fcc gold
functional: GGA-PBE
volume: 17.9 Å³/atom
experimental value: volume 16.88 Å³/atom (293 K, diffraction)

antimony triselenide in Pnma
functional: PET-OMat-S+D3(BJ) (machine-learned potential)
volume: 26.4 Å³/atom
experimental value: volume 26.92 Å³/atom (diffraction)

AgAl3 in P2/c
functional: r²SCAN
volume: 16.4 Å³/atom

Si2GeSn in P3m1
functional: GGA-PBE
volume: 24.9 Å³/atom

Cu3Sn in P63/mmc
functional: SevenNet-0 (machine-learned potential)
volume: 14.5 Å³/atom
experimental value: Cu3Sn (Cmcm): volume 14.27 Å³/atom (293 K, diffraction)

Cd3Zn2S3Se2 in R3m
functional: Stillinger-Weber (force field)
volume: 23.9 Å³/atom

Y2Sc3AlIn2N8 in Pmm2
functional: PET-OMat-S (machine-learned potential)
volume: 12.4 Å³/atom

W4CrMoN6 in P1
functional: GGA-PBE
volume: 10.1 Å³/atom

HfSi2O6 in C2
functional: MACE-MPA-0 (machine-learned potential)
volume: 16.4 Å³/atom

TiNbO4 in Cmmm
functional: GGA-PBEsol
volume: 11.0 Å³/atom

B2 AlRu in Pm-3m
functional: GGA-PBE
volume: 13.6 Å³/atom
experimental value: volume 13.39 Å³/atom (diffraction)

Hf2CoAuSn2 in R3m
functional: MACE-MPA-0 (machine-learned potential)
volume: 20.7 Å³/atom

Y2Pt2SnGe in P-4m2
functional: MACE-MPA-0 (machine-learned potential)
volume: 23.8 Å³/atom

Cu3S4 in Fd-3m
functional: GGA-PBEsol
volume: 16.0 Å³/atom

ZrTiGeSi3 in C2
functional: r²SCAN
volume: 15.8 Å³/atom

Ni4SiGeO8 in F-43m
functional: DFT-LDA
volume: 9.2 Å³/atom

WMoTe4 in Cm
functional: PET-OMat-S+D3(BJ) (machine-learned potential)
volume: 24.4 Å³/atom

Cd4SO3 in P-43m
functional: PBE+D3(BJ)
volume: 18.6 Å³/atom

PtFe in R-3m
functional: EAM (force field)
volume: 12.6 Å³/atom
experimental value: PtFe (P4/mmm): volume 13.80 Å³/atom (diffraction)

Sc3BiO4Se2 in Amm2
functional: GGA-PBEsol
volume: 15.5 Å³/atom

B20 RhGe in P213
functional: GGA-PBE
volume: 15.5 Å³/atom
experimental value: RhGe (Pnma): volume 15.01 Å³/atom (diffraction)

ZrLi in P4/nmm
functional: r²SCAN
volume: 21.9 Å³/atom

Na4SiGeSO5 in Cm
functional: SevenNet-l3i5 (machine-learned potential)
volume: 15.8 Å³/atom

ferrite (iron)
functional: MEAM (force field)
volume: 11.7 Å³/atom
experimental value: volume 11.84 Å³/atom (diffraction)

cubic perovskite CsCdF3 in Pm-3m
functional: GGA-PBE
volume: 19.0 Å³/atom

LaGa2 in P6/mmm
functional: GGA-PBE
volume: 24.3 Å³/atom
experimental value: volume 23.79 Å³/atom (diffraction)

BaAg2HfO4 in C2/m
functional: GGA-PBEsol
volume: 17.5 Å³/atom

α-quartz silicon dioxide
functional: SevenNet-0+D3(BJ) (machine-learned potential)
volume: 12.6 Å³/atom
experimental value: volume 12.55 Å³/atom (diffraction)

Li2Ag2SO in Immm
functional: GGA-PBE
volume: 17.7 Å³/atom

W3MoS5TeSe2 in Pm
functional: GFN1-xTB (tight binding)
remark: doubtful: it relaxed to a cell whose proportions differ from the given one's by over 8%
volume: 17.9 Å³/atom

LiFeP in P4/nmm
functional: GGA-PBEsol
volume: 12.9 Å³/atom

In4PSb3 in Pmm2
functional: PET-OMat-S (machine-learned potential)
volume: 33.8 Å³/atom